Simulation summary

Within PBE0@PBE, HgZn₃S₄ in P3m1 (ε_biax = -2% in the (101̄0) plane) is found to have a theoretical smallest direct gap of 2.720 eV.
Within RPBE, an ultrathin sheet of Ni₂PClBr₂ (uniaxial ΔL/L0 = -3% along the in-plane direction orthogonal to a shortest lattice vector) (remark: doubtful) is found to have a work function of 5.62 eV.
Within TPSS, TaSiC2 in P3m1 (P3m1 order with 12% unlike pairs) (remark: doubtful: it includes the strain energy of another functional's geometry) is found to have an energy relative to the ordered P63mc structure of -134.1 meV atom⁻¹.
Y2ScInN4 in Cm (-1% biaxial strain in the (001) plane) was studied in PBEsol, where its maximum first-shell In–neighbour separation r_max equals 2.601 Å and its strain component in the direction normal to (001) equals 0.778 %.
NiAsTe in Immm was studied in vdW-DF-C09, where its electronic density of states near the Fermi level (within about 0.2 eV) equals 0.625 states/eV per atom.
Within PBEsol, TaHf₂NbSi₄ in Pmmm is found to have a heat of formation of -0.43 eV atom⁻¹.
Within PBEsol, In₂Fe₂CSe in P4mm is found to have a V/N of 17.3 Å^3/atom.
HfTi₃Si₈ in C222 (ε_biax = +1% in the (001) plane) was studied in PBEsol, where its maximum first-shell Hf–neighbour separation r_max equals 2.867 Å and its strain component in the direction normal to (001) equals -0.368 %.
Within PBE+D3, 1T-SnSe2 in P-3m1 (+1.5% uniaxial strain along [11-20]) is found to have a V/N of 27.0 Å^3/atom. Experiment gives unstrained SnSe2 (P-3m1) a volume of 25.73 Å³/atom (diffraction).
TaNbSb₂ in Imm2 was studied in LDA, where its V/N equals 20.4 Å^3/atom.
Within optB86b-vdW, Ru₃Rh in Pm3̄m is found to have a theoretical band-gap energy of 0.00 eV.
Within PBE, AgBaGaF₆ in P312 is found to have a GH of 14.76 GPa, a Young's modulus E in the Hill approximation of 40.29 GPa, an elastic tensor component C11 of 76.48 GPa, an elastic tensor component C12 of 54.46 GPa and an elastic tensor component C13 of 37.40 GPa.
Within LDA, AuSbTe₂ in R3m is found to have an electronic density of states near the Fermi level (within about 0.2 eV) of 0.558 states/eV per atom and a ⟨vF⟩ of 8.780 10⁵ m/s.
Ge₄S₂SeTe in Pm (ε_biax = +1% in the (001) plane) was studied in GW (G0W0@PBE), where its theoretical smallest direct gap equals 1.109 eV.
BaSrMo2O6 in P4/mmm (-1.2% biaxial strain in the (001) plane) was studied in PET-OMat-S (machine-learned potential), where its V/N equals 13.7 Å^3/atom.
Within PBE, PdNi3Si4 in Pm (+1% biaxial strain in the (100) plane) is found to have a maximum first-shell Si–neighbour separation r_max of 2.771 Å and a strain component in the direction normal to (100) of -1.087 %.